Mg3NSb (space group Pm-3m), at 15 GPa by TM -> calculated electronic band gap 0.77 eV; vs experiment: Mg3NSb (Pm-3m): smallest direct gap = 1.3 eV (film, 295 K, optical absorption onset)
Na2HgSiTe4 (space group I-42m) by MACE-MPA-0 (machine-learned potential) -> average volume per atom 37.3 Å³ per atom
CsCl-type IrAl, -0.75% uniaxial strain along [001] by revTPSS -> DOS within ~0.2 eV of EF 0.263 states/eV per atom, average band velocity magnitude at EF 3.662 10⁵ m/s, strain energy 0.854 meV atom⁻¹, applied uniaxial stress (σ > 0 for tension) -2.395 GPa
ordered CsLaS0.5Se1.5 (space group P3m1) by DFT (r2SCAN) (remark: without LO-TO splitting) -> maximum zone-center phonon frequency (no LO-TO splitting) 232 cm⁻¹
CsRbSbF5 (space group Amm2), +0.8% biaxial strain in the (100) plane by DFT-PBEsol -> calculated minimum direct energy gap 4.766 eV
Ba2CN2Br2 (space group C2/m) by DD-RSH-CAM -> calculated electronic band gap 6.42 eV
Hf4RhIn (space group P4/mmm) by vdW-DF2 -> DOS within ~0.2 eV of EF 0.729 states/eV per atom
HfNb2N (space group P4/nmm) by MACE-MPA-0 (machine-learned potential) -> average volume per atom 15.1 Å³ per atom